Computed values

crystal, space group, system, theory, result, experiment
SnGa(10-10) surface, "P63/mmc, #194", 11.5 Å thick, PET-OMat-S (machine-learned potential), surface energy per unit area 0.49 J m⁻², -
fcc indium metal, -, -, LDA, density of states within about 0.2 eV of the Fermi energy 0.420 states/eV per atom; average Fermi velocity 15.06 10⁵ m/s, -
TiZr2Hf3C3N3, "P31m, #157", -, PBEsol, V/N 11.7 Å^3/atom, -
Pb3Si2C3, -, "neutral Vac(C) center (site 1 of 3) in a sheet, 32-atom supercell", PBE, "separation of the outermost nuclei along the surface normal 12.11 Å; avg. 1NN radial relaxation around the defect (+ outward, − inward) -1.669 Å; displacement d_max of the most displaced host atom 1.669 Å", -
molybdenum monophosphide(10-10) surface, "P63/mmc, #194", 11.0 Å thick, PBE, E_vac − EF 4.74 eV, -
Ga4P2AsSb, "R3m, #160", -, PET-OMat-S (machine-learned potential), E_form -0.28 eV atom⁻¹, -
ordered W0.5Mo0.5Te2, "C2/m, #12", "two-dimensional structure, 1-layer", optB88-vdW, E_form 0.01 eV atom⁻¹, -
ordered Ga0.4Al0.6As(1 0 0) surface, "Imm2, #44", 8.1 Å thick, LDA, ionization potential (IP) 5.41 eV, -
Al4NiPt, "I422, #97", "Ag(Ni) center, 12.5% Ag doping", PBE, density of states within about 0.4 eV of the Fermi energy 0.420 states/eV per atom, -
2H epsilon-gallium monoselenide, -, "two-dimensional structure, 1-layer", PBE+D3(BJ), mean NN distance 2.469 Å; separation of the outermost nuclei along the surface normal 4.834 Å; a-axis length 3.777 Å, -
MoW2N3, "P3m1, #156", "neutral Vac(W) center (site 1 of 4), 48-atom supercell", r2SCAN, density of states within about 0.4 eV of the Fermi energy 0.586 states/eV per atom, -
AlZnScO4, "R3m, #160", -, SevenNet-0 (machine-learned potential), VRH shear modulus G 63.33 GPa; aggregate Young's modulus Y (VRH) 168.6 GPa; elastic stiffness c11 250.6 GPa; elastic stiffness c12 126.2 GPa; elastic stiffness c13 117.6 GPa; elastic stiffness c33 272.9 GPa, -
PbCdNa2, "F-43m, #216", -, PBE, V/N 26.6 Å^3/atom, volume = 25.22 Å³/atom (diffraction)
TaWO4, Cmmm, "(010) surface, 14.2 Å film", PW91, calculated VBM–CBM gap 0.00 eV, -
calcium subnitride(11-20) surface, "R-3m, #166", 5.4 Å thick, PBE+D3(BJ), E_vac − EF 2.41 eV, Ca2N (R-3m): work function = 3.5 eV (photoemission)
Sn2ZrHf3O2, "C2, #5", -, PBEsol, average distance between Zr and its 2 nearest neighbours 2.124 Å; average distance between Sn and its 2 nearest neighbours 2.989 Å, -